Simulation summary

1. anatase (TiO₂), under 4.5 GPa pressure: LDA (remark: without LO-TO splitting) highest zone-center phonon frequency 663 cm⁻¹ [measured: TiO2 (anatase, I41/amd) at ambient pressure: highest zone-centre phonon 639 cm⁻¹ (powder, Raman)]
2. MoNiAl2 (Fm-3m): GGA-PBEsol (remark: without LO-TO splitting) highest zone-center phonon frequency 328 cm⁻¹
3. TiWAl2 (P4/mmm): PET-MAD-S 1.6 (machine-learned potential) (remark: without LO-TO splitting) highest zone-center phonon frequency 330 cm⁻¹
4. D022 VAl₃: MACE-MPA-0 (machine-learned potential) (remark: without LO-TO splitting) highest zone-center phonon frequency 330 cm⁻¹
5. cubic BaCl₂ (Fm3̄m): PET-OMAD-S (machine-learned potential) (remark: without LO-TO splitting) highest zone-center phonon frequency 158 cm⁻¹
6. alpha-Ti (P6₃/mmc), under biaxial strain of -1.2% in the (0001) plane: GGA-PBEsol (remark: without LO-TO splitting) highest zone-center phonon frequency 193 cm⁻¹
7. NbMo₃N₄ (P6̄m2): MACE-MPA-0 (machine-learned potential) (remark: without LO-TO splitting) highest zone-center phonon frequency 609 cm⁻¹
8. SnS (P4₂/mmc): GGA-PBEsol (remark: without LO-TO splitting) highest zone-center phonon frequency 169 cm⁻¹
9. purple gold (AuAl₂): GGA-PBEsol (remark: without LO-TO splitting) highest zone-center phonon frequency 264 cm⁻¹
10. ordered Ta₁.₅Nb₀.₅C (P3m1): GGA-PBEsol (remark: without LO-TO splitting) highest zone-center phonon frequency 661 cm⁻¹
11. YNiSb (F-43m): GGA-PBEsol (remark: without LO-TO splitting) highest zone-center phonon frequency 202 cm⁻¹
12. NaNCO (R3m), under 4 GPa pressure: GGA-PBEsol (remark: without LO-TO splitting) highest zone-center phonon frequency 2314 cm⁻¹
13. BaAuAs (P63/mmc): PET-OMAD-S (machine-learned potential) (remark: without LO-TO splitting) highest zone-center phonon frequency 153 cm⁻¹
14. wurtzite ZnO, under 8 GPa pressure: PET-OMAD-S (machine-learned potential) (remark: without LO-TO splitting) highest zone-center phonon frequency 565 cm⁻¹ [measured: ZnO (P63mc) at ambient pressure: highest zone-centre phonon 551.7 cm⁻¹ (single crystal, 10 K, inelastic neutron scattering)]
15. HfNbN₂ (P6̄m2): GGA-PBEsol (remark: without LO-TO splitting) highest zone-center phonon frequency 649 cm⁻¹
16. NbMo₃ (Cmmm): PET-OMAD-S (machine-learned potential) (remark: without LO-TO splitting) highest zone-center phonon frequency 251 cm⁻¹
17. chalcopyrite MgGeP₂: PET-OMAD-S (machine-learned potential) (remark: without LO-TO splitting) highest zone-center phonon frequency 374 cm⁻¹
18. GaAlP2 (R3m): GGA-PBEsol (remark: without LO-TO splitting) highest zone-center phonon frequency 437 cm⁻¹
19. rutile-type OsO₂, under biaxial strain of +3% in the (001) plane: PET-OMAD-S (machine-learned potential) (remark: without LO-TO splitting) highest zone-center phonon frequency 612 cm⁻¹ [measured: unstrained OsO2 (P42/mnm): highest zone-centre phonon 725 cm⁻¹ (single crystal, 295 K, Raman)]
20. W2BSi (P-6m2): r²SCAN (remark: without LO-TO splitting) highest zone-center phonon frequency 689 cm⁻¹
21. L12 ZrIr₃: GGA-PBEsol (remark: without LO-TO splitting) highest zone-center phonon frequency 211 cm⁻¹
22. rock-salt NaCl (Fm3̄m), +1.5% (001) biaxial strain, out-of-plane dimension fixed: optB88-vdW (remark: without LO-TO splitting) highest zone-center phonon frequency 180 cm⁻¹ [measured: NaCl (Fm-3m): highest zone-centre phonon 164 cm⁻¹ (film, far-infrared transmission)]
23. InBN₂ (P4̄m2): GGA-PBE (remark: without LO-TO splitting) highest zone-center phonon frequency 866 cm⁻¹
24. rock-salt KBr (Fm3̄m), under 3 GPa pressure: GGA-PBEsol (remark: without LO-TO splitting) highest zone-center phonon frequency 152 cm⁻¹ [measured: KBr (Fm-3m): highest zone-centre phonon 115 cm⁻¹ (film, far-infrared transmission)]
25. rock-salt HfN (Fm3̄m): GGA-PBEsol (remark: without LO-TO splitting) highest zone-center phonon frequency 503 cm⁻¹
26. Ti₂VC₃ (I4/mmm): GGA-PBEsol (remark: without LO-TO splitting) highest zone-center phonon frequency 702 cm⁻¹
27. NaN₃ (R3̄m): LDA (remark: without LO-TO splitting) highest zone-center phonon frequency 2199 cm⁻¹
28. Nb₂TaCN₂ (P3m1): PET-MAD-S 1.6 (machine-learned potential) (remark: without LO-TO splitting) highest zone-center phonon frequency 716 cm⁻¹
29. InAuPdSn (P3m1): r²SCAN (remark: without LO-TO splitting) highest zone-center phonon frequency 189 cm⁻¹
30. ZrHfC (R3m): GGA-PBEsol (remark: without LO-TO splitting) highest zone-center phonon frequency 590 cm⁻¹
31. hcp Zn (P6₃/mmc), under 12 GPa pressure: GGA-PBEsol (remark: without LO-TO splitting) highest zone-center phonon frequency 192 cm⁻¹ [measured: Zn (hcp, P63/mmc) at ambient pressure: highest zone-centre phonon 4.57 THz (80 K, Γ3+ mode)]
32. SrMg₂Sb₂ (P3̄m1): GGA-PBEsol (remark: without LO-TO splitting) highest zone-center phonon frequency 238 cm⁻¹